DFT results

- TiAl3-type NbGa₃, (100) surface, film 9.4 angstroms in thickness: DFT-PBE work function Φ 4.2 eV
- rock-salt zirconium nitride (Fm3̄m), (110) surface, film 8.1 angstroms in thickness: MACE-MPA-0 (machine-learned potential) specific surface energy 2.4 J/m^2
- aluminum monoxycarbide (Al₂CO) (P6̄m2): DFT (r2SCAN) theoretical minimum direct energy gap 2.470 eV
- CdZnO₂ (P3m1), (112̄0) surface, film 6.8 angstroms in thickness: DFT (LDA) ionization energy 6.2 eV
- Ga₂Al₂SbAs₃ (Fmm2): DFT (r2SCAN) theoretical largest E_g near the Fermi energy 0.972 eV, theoretical occupied-unoccupied gap 0.972 eV
- NaZnP (P4/nmm), (100) surface, 8.0 Å film: PBE+D3(BJ) (remark: doubtful: it includes the strain energy of another functional's geometry) specific surface energy 0.8 J/m^2
- anti-CdI2-type dititanium oxide, (101̄0) surface, film 5.2 angstroms in thickness: DFT-PBE work function Φ 3.6 eV
- wurtzite cadmium telluride (P6₃mc), (112̄0) surface, film 7.0 angstroms in thickness: PBE+D3(BJ) (remark: doubtful: it includes the strain energy of another functional's geometry) specific surface energy 0.4 J/m^2
- CrAu₃ (Pm3̄m), (111) surface, film 4.7 angstroms in thickness: DFT-PBEsol average nearest-neighbor distance ⟨d_NN⟩ 2.764 Å, geometric slab thickness excluding atomic radii 2.505 Å, min. internuclear distance 2.764 Å
- RbMnTe₂ (I4̄m2), (100) surface, film 6.5 angstroms in thickness: DFT-PBEsol average nearest-neighbor distance ⟨d_NN⟩ 2.813 Å, geometric slab thickness excluding atomic radii 4.894 Å, min. internuclear distance 2.416 Å
- HfNbO₄ (P4̄m2), Si_Hf, substituted fraction x = 1/4: PET-MAD-S 1.6 (machine-learned potential) ΔE_sub 2.7 eV
- c-silicon, (111) surface, 15.8 Å thick hydrogen-passivated film: hybrid DFT (HSE06) ionization energy 5.1 eV
- PdAu₂Cu₃Sn₆ (R3): DFT-PBEsol (remark: doubtful) ΔE_mix vs. R3 AuCuSn₂ and R3 PdCuSn₂ -10.65 meV/atom
- antifluorite potassium selenide: DFT-PBE cell volume per atom 38 Å³ per atom; vs observed: volume 37.69 Å³/atom (diffraction)
- HfZrPtS₆, V_Hf[0] in a sheet, 36-atom simulation cell: HSE06@PBE theoretical largest E_g near the Fermi energy 1.723 eV, theoretical occupied-unoccupied gap 0.493 eV
- MnFe₂Co (Imm2): DFT-PBE DOS within ~0.2 eV of E_F 0.984 states/eV per atom, average Fermi velocity 2.634 10⁵ m/s, spin polarization near the Fermi level 32.22 %, largest local spin magnetic moment μ_spin 2.378 μ_B
- Cd₄Mg₂S₃Se₃ (P3̄m1), V_Mg[0], 36-atom supercell, elemental reference states: DFT-PBE formation energy 3.9 eV
- GaTeCl (Pnnm), sheet, 2 layers: PBE+D3(BJ) electron band mass 0.32 mₑ
- L11 NiCu (R3̄m): revPBE average Fermi velocity 3.348 10⁵ m/s
- theta-Al2O3 (C2/m), (100) surface, 5.8 Å film: BLYP ionization energy 6.8 eV
- rhombohedral antimony telluride, Bi_Te (3-fold site), substituted fraction x = 1/21: r²SCAN+D3(BJ) unit-cell edge length a 4.278 Å, ⟨d⟩ from the doped site to its 3 NNs 3.034 Å, change in average atomic volume -0.949 %
- TiNbCN (P4/mmm): DFT-PBE unit-cell edge length a 3.101 Å, c lattice constant 4.365 Å, crystal density 6.597 g/cm3, average nearest-neighbor distance ⟨d_NN⟩ 2.183 Å, min. internuclear distance 2.183 Å
- CaGe2 (P63mc), (10-10) surface, 6.9 Å film: DFT-PBEsol work function Φ 4.4 eV
- GeBi₂Te₄ (R3̄m), 2D sheet, thickness of 2 layers: rVV10 electron band mass 0.10 mₑ
- CrVO4 (I41md): DFT-PBE formation energy from the elements -2.2 eV atom⁻¹
- MgZn₂Te₃ (Imm2), V_Mg[0], 30-atom supercell, elemental reference states: PBE+D3(BJ) (remark: doubtful: it includes the strain energy of another functional's geometry) formation energy 3.2 eV
- zirconium carbide (ZrC), slab model of the (110) surface, thickness t ≈ 8 Å: DFT-PBE DOS within ~0.2 eV of E_F 0.458 states/eV per atom
- WSSe (P3̄m1), 2D sheet, layer number N = 1: HSE06@PBE theoretical bandgap energy 2.3 eV; vs observed: WSSe (P3m1): optical gap 1.89 eV (film, 1 layer, 4 K, reflectance contrast and photoluminescence)
- TlGaSSe, neutral Se vacancy in a sheet, 36-atom cell: SCAN (remark: doubtful) ionization energy 5.8 eV
- Zr2Sn2S5Se3 (Pm), sheet, 1 layer: DFT (LDA) (remark: doubtful: it includes the strain energy of another functional's geometry) formation energy from the elements -0.9 eV atom⁻¹
- HfOS (P213), (001) surface, 11.3 Å film: DFT-PBEsol theoretical minimum direct energy gap 2.146 eV
- K₄IBr₂Cl (I4/mmm): DFT (r2SCAN) hole conductivity effective mass (directional harmonic mean) 0.911 mₑ, G_H 9.39 GPa, Young's modulus E in the Hill approximation 23.99 GPa, highest zone-center phonon frequency of the computed cell 139.1 cm-1, Poisson's ratio ν_H in the Hill approximation 0.277, v_L (polycrystal) 3.163 km/s